First-principles data

1. BaMgF4 (Cmcm), (010) surface, 7.2 Å film: HISS+SOC computed band-gap energy 9.64 eV; vs expt.: bulk BaMgF4 (Cmc21): optical gap 9.5 eV (absorption onset from transmission and excitation spectra)